Calculated properties

| formula | symmetry | case | method | remark | result | measured |
|---|---|---|---|---|---|---|
| trigonal CdBeSSe | P3m1 | - | r2SCAN | - | lowest zone-center optical phonon frequency (negative if imaginary) 21.09 cm⁻¹; orientationally averaged electronic relative permittivity ε_r,∞ 5.701; long-wavelength index of refraction (isotropic average) 2.388 | - |
| GaO | Imm2 | +0.5% uniaxial strain along [010] | r2SCAN | - | lowest zone-center optical phonon frequency (negative if imaginary) 138.3 cm⁻¹; orientationally averaged electronic relative permittivity ε_r,∞ 4.108; long-wavelength index of refraction (isotropic average) 2.027 | - |
| orthorhombic NbW2MoB4 | Amm2 | - | r2SCAN | - | DOS near E_F (about ±0.2 eV) 0.342 states/eV per atom | - |
| orthorhombic ordered Zn0.5Cd0.5Br2 | P2221 | - | r2SCAN | doubtful: two programs disagree under PBEsol | lattice parameter c 5.877 Å | - |
| tetragonal ordered MgHf0.5Zr1.5In3 | I4mm | at p = 1.5 GPa | r2SCAN | without LO-TO splitting | maximum zone-center phonon frequency (no LO-TO splitting) 237 cm⁻¹ | - |
| half-Heusler NaMgP | - | - | RPA@r2SCAN | - | formation energy from the elements -0.70 eV/atom | - |
| cubic ScNbV4 | F-43m | - | RPA@r2SCAN | - | formation energy from the elements 0.11 eV/atom | - |
| MgRuPdIn | F-43m | -2.4% biaxial strain in the (111) plane, other dimensions held | PET-OMAD-S (machine-learned potential) | - | lowest zone-center optical phonon frequency (negative if imaginary) 164.9 cm⁻¹ | - |
| chalcopyrite-type BeSiP2 | - | - | PBEsol | - | formation energy from the elements -0.39 eV/atom | - |
| orthorhombic ordered K2Si0.5Ge0.5As2 | I222 | - | HSE06 | - | volume per atom 30.6 A^3/atom | - |
| tetragonal Zn2AgInTe4 | I-42m | - | PBEsol | without LO-TO splitting | maximum zone-center phonon frequency (no LO-TO splitting) 176 cm⁻¹ | - |
| tetragonal CuAlI4 | I-4 | - | PBEsol | - | incompressibility 9 GPa | - |
| tetragonal Pt3IrSi2 | P-4m2 | - | PBEsol | - | room-temperature resistivity 2.7 micro-ohm cm | - |
| monoclinic ordered AgAlS1.5Te0.5 | C2 | - | PBEsol | - | Debye temperature Θ_D from the average sound velocity 242.1 K | - |
| TaGeAs | I4mm | - | r2SCAN | - | lowest zone-center optical phonon frequency (negative if imaginary) 158.7 cm⁻¹ | - |
| tetragonal CuO | P42/mmc | under uniaxial strain of -1.6% in the [100] direction | HSE06 | - | DOS near E_F (about ±0.2 eV) 0.366 states/eV per atom; Fermi-surface average of v_F 4.069 10⁵ m/s; strain-induced change in total energy 1.076 meV atom⁻¹; uniaxial stress (tension positive) -1.974 GPa | - |
| monoclinic Ti2Pt3 | C2/m | - | PBEsol | - | Debye temperature Θ_D from the average sound velocity 324.3 K | - |
| orthorhombic EuMnSbF | Pmmn | at p = 1.5 GPa | PBEsol | - | volume per atom 19.0 A^3/atom | EuMnSbF (P4/nmm) at ambient pressure: volume 21.93 Å³/atom (293 K, diffraction) |
| cubic Ir2SnPb3 | Pn-3m | - | PBEsol | - | lowest zone-center optical phonon frequency (negative if imaginary) 48.12 cm⁻¹ | - |
| orthorhombic Zr2TiCo6Ge3 | Immm | - | PBEsol | - | incompressibility 194 GPa | - |
| rhombohedral ordered HgSe0.4Te0.6 | R3m | - | PBEsol | - | elastic constant C44 12.25 GPa; VRH Poisson's ratio 0.359; polycrystalline longitudinal sound velocity 2.824 km/s; polycrystalline transverse sound velocity 1.323 km/s; Debye temperature Θ_D from the average sound velocity 139.2 K | - |
| tetragonal Sr2MnSnO6 | I4/m | ε_biax = +2.4% in the (001) plane, all other strains zero | PBEsol | without LO-TO splitting | maximum zone-center phonon frequency (no LO-TO splitting) 708 cm⁻¹ | - |
| orthorhombic Sc2Ni5RhB4 | Cmmm | - | HSE06 | - | incompressibility 221 GPa | - |
| RbNaZnF6 | P312 | - | PBEsol | doubtful: a missing or small moment may come from starting with too little spin, or none; without LO-TO splitting | maximum zone-center phonon frequency (no LO-TO splitting) 471 cm⁻¹ | - |